First-principles data

formula	symmetry	case	lab value	method	remark	result
Mn4N	Pm-3m	-2.4% biaxial strain in the (111) plane	unstrained Mn4N (Pm-3m): volume = 11.57 Å³/atom (diffraction)	PBEsol	-	volume 9.7 Å³/atom
Ba2GaSbO6	No. 123	-	-	r2SCAN	doubtful: it includes the strain energy of another functional's geometry	formation energy -2.38 eV/atom
AgLiCl2	No. 166	+0.5% [0001] uniaxial strain	-	MACE-MPA-0+D3(BJ) (machine-learned potential)	-	energy relative to the unstrained cell 0.058 meV/atom; uniaxial stress, positive in tension 0.199 GPa
TiMoN2	No. 25	-	-	LDA	-	lowest optical phonon at the zone centre (negative if imaginary) 264.5 cm⁻¹
W4Se7Te	No. 8	+2.4% (100) biaxial strain	-	GFN1-xTB (tight binding)	-	volume 19.7 Å³/atom
Mg4SnSiO8	No. 216	+1.5% (001) biaxial strain	-	PBE	without LO-TO splitting	highest zone-center phonon 742 cm-1
Cs2AuInCl6	No. 31	at 2 GPa	-	HSE06@PBE	-	theoretical smallest direct gap 2.084 eV
wurtzite ZnS	No. 186	initial structure: wurtzite	volume = 19.81 Å³/atom (diffraction)	Stillinger-Weber (force field)	-	volume 19.7 Å³/atom